Simulation summary

In₂Ni₂Cu (space group P3̄m1) by v2-sregTM → density of states N(E) averaged over approximately EF ± 0.2 eV 0.580 states/eV per atom
ScYS (space group P4/nmm) by PET-MAD-S 1.6 (machine-learned potential) → isotropic shear modulus μ (Hill approximation) 33.01 GPa, Young's modulus (Voigt–Reuss–Hill average) 81.66 GPa, elastic stiffness coefficient c11 115.2 GPa, elastic stiffness coefficient c12 85.86 GPa, elastic stiffness coefficient c13 32.71 GPa, elastic stiffness coefficient c33 40.47 GPa
Sn₅SiGe₆ (space group P3m1), -2% biaxial strain in the (0001) plane by DFT (r2SCAN) → lattice constant a 4.182 Å, unit-cell parameter c 21.12 Å, ρ 5.489 g/cm3, average nearest-neighbor distance 2.533 Å, shortest bond length from Si to its first coordination sphere 2.517 Å, largest Si–ligand distance in the first coordination shell 2.606 Å
Ni₇PtCuMn₃ (space group Pmmm) by DFT (PBEsol) → density of states N(E) averaged over approximately EF ± 0.4 eV 1.030 states/eV per atom, spin polarization near EF 17.69 %, isotropic shear modulus μ (Hill approximation) 98.41 GPa, Young's modulus (Voigt–Reuss–Hill average) 254.0 GPa, highest spin moment of any atom 3.241 μ_B, Hill-averaged Poisson ratio 0.291
MnMg₃O₄ (space group Pmmm), +1.6% biaxial strain in the (010) plane by DFT (r2SCAN) → theoretical energy gap 2.3 eV
NiTi₃Te₆ (space group R3̄) by hybrid DFT (HSE06) → theoretical energy gap 0.0 eV
GaNaSbH (space group P6₃mc) by DSH → strong-absorption onset (α = 10 μm⁻¹) 2.412 eV, reflectance at 589 nm 30.05 %, index of refraction at 589 nm 3.417, k at 589 nm 0.173, index of refraction at 193 nm 1.732, k at 193 nm 2.108
CaSrRb₂AsP (space group Pm), +3% uniaxial strain along [100], other dimensions held by DFT (r2SCAN) → directionally averaged hole effective mass (harmonic mean) 1.231 m_0, strain energy per atom 3.348 meV atom⁻¹, uniaxial normal stress (compression negative) 1.007 GPa
AgSbTe2 (space group Cmmm) by hybrid DFT (HSE06) → enthalpy of formation 0.0 eV/atom [experimental value: AgSbTe2 (Fm-3m): formation enthalpy -44.5 kJ/mol (298 K, EMF)]
Zn₂Hg₂S₃Te (space group R3m), on the lattice of Cd2Zn2S3Te by HLE16 → theoretical energy gap 0.0 eV
PdSc₂Sb₃ (space group P4̄m2), +0.75% biaxial strain in the (001) plane by hybrid DFT (HSE06) → theoretical energy gap 0.0 eV
SnCdCu₂S₂Se₂ (space group P1) by DFT (r2SCAN) → cell volume per atom 23 A^3/atom
TiHfSr₂O₆ (space group I4/m) by G0W0+BSE → electron–hole binding energy of the lowest direct excitonic state 0.529 eV, index of refraction at 589 nm (excitons included) 2.200
L10 FeNi (space group P4/mmm), at 8 GPa by DFT (r2SCAN) → density of states N(E) averaged over approximately EF ± 0.2 eV 0.560 states/eV per atom, avg. Fermi velocity vF 5.413 10⁵ m/s, spin polarization near EF -53.81 %, highest spin moment of any atom 2.839 μ_B [experimental value: Fe0.5Ni0.5 (alloy, Fm-3m) at ambient pressure: ordered moment 2.54 μB (single crystal, for Fe, 300 K, disordered, neutron scattering)]
PbTiO₃ (lead(II) titanate) (space group R3̄c) by hybrid DFT (HSE06) → enthalpy of formation -2.4 eV/atom [experimental value: PbTiO3 (P4mm): formation enthalpy -1194 kJ/mol (298 K, Kubaschewski's thermochemical tables)]
CoNbSi (space group F4̄3m) by WC → directionally averaged hole effective mass (harmonic mean) 0.539 m_0